Calculated properties

Formula & Space group & measured & Method & Volume per atom [Å³ per atom] \\
\hline
CsLiHgSe2 & I-4m2 & - & r2SCAN+rVV10 & 27.9 \\
Sn21O6(OH)14Cl16 & R32 & volume 17.97 Å³/atom (diffraction) & r2SCAN meta-GGA & 18.3 \\
Cs2LiTlBi2 & Ibam & - & r2SCAN+rVV10 & 38.9 \\
LiNiIrF6 & No. 102 & - & r2SCAN+U & 11.2 \\
Zr5Pt & No. 8 & - & r2SCAN meta-GGA & 22.0 \\
CaPt2Au10 & No. 69 & - & r2SCAN meta-GGA & 18.8 \\
Er3Os & No. 62 & - & r2SCAN meta-GGA & 25.4 \\
La4Sn2Bi & No. 122 & - & r2SCAN meta-GGA & 34.2 \\
MgCo4Si6 & No. 121 & - & r2SCAN meta-GGA & 13.1 \\
ScMgPtAu & No. 216 & - & r2SCAN meta-GGA & 17.5 \\
FePd5Cu6 & No. 71 & - & r2SCAN meta-GGA & 13.1 \\
AcC2 & I4/mmm & - & r2SCAN meta-GGA & 19.0 \\